First-principles data

ordered In$_{0.5}$Ga$_{0.5}$S, Ge-on-Ga substitution (GeGa) in a sheet, x_Ge = 11.1% / DFT-PBEsol (remark: doubtful) / net spin moment of the cell 0.500 μB / largest spin moment on one atom 0.070 μB
monoclinic Ag$_2$Nb$_2$N$_3$F$_3$ (C2) / DFT-r2SCAN / calculated band gap 1.47 eV
ullmannite-type PdSbTe, (001)-oriented surface, 10.0-Å-thick slab / DFT-r2SCAN / density of states within about 0.2 eV of the Fermi level 0.409 states/eV per atom
orthorhombic TiGeO$_4$ (Cmmm), (100)-oriented surface, 6.4-Å-thick slab / MACE-MPA-0 (machine-learned potential) / surface energy 0.35 J/m²
orthorhombic ordered Ge$_{0.25}$Si$_{0.75}$O$_2$ (Cmmm), Ag-on-Si substitution (AgSi) (site 1 of 2), 1 out of 6 / DFT-PBEsol (remark: doubtful) / net spin moment of the cell 0.500 μB / largest spin moment on one atom 0.180 μB
orthorhombic ordered Sn$_{0.5}$Ge$_{0.5}$ (Imm2) / revPBE (remark: doubtful: it includes the strain energy of another functional's geometry) / formation energy 0.07 eV per atom
tetragonal barium tetrafluorostannate, 2D slab, 1-layer-thick film / PET-MAD-S 1.6+D3(BJ) (machine-learned potential) / formation energy -3.37 eV per atom
rutile-type ZrO$_2$ (P4$_2$/mnm), (100)-oriented surface, 9.8-Å-thick slab / DFT-PBE / ionization energy 7.54 eV
cubic MgCuSn (F$\bar{4}$3m), neutral Sn vacancy (VSn), 24-atom supercell / DFT-r2SCAN / density of states within about 0.4 eV of the Fermi level 0.345 states/eV per atom
TiSnS4 (P2/m) / PBE+D3(BJ) / formation energy -0.89 eV per atom
orthorhombic ordered GeS$_{0.5}$Se$_{0.5}$ (Pmn2$_1$), As-on-S substitution (AsS), x_As = 12.5% / DFT (LDA) / calculated widest gap near the Fermi level 0.442 eV / calculated gap between filled and empty levels 0.000 eV; vs measured: undoped GeS0.5Se0.5 (alloy, Pnma): band gap = 1.28 eV (optical absorption)
monoclinic Te (C2) / PET-MAD-S 1.6 (machine-learned potential) / volume 36.5 Å³ per atom; vs measured: Te (P3121): volume = 33.99 Å³/atom (diffraction)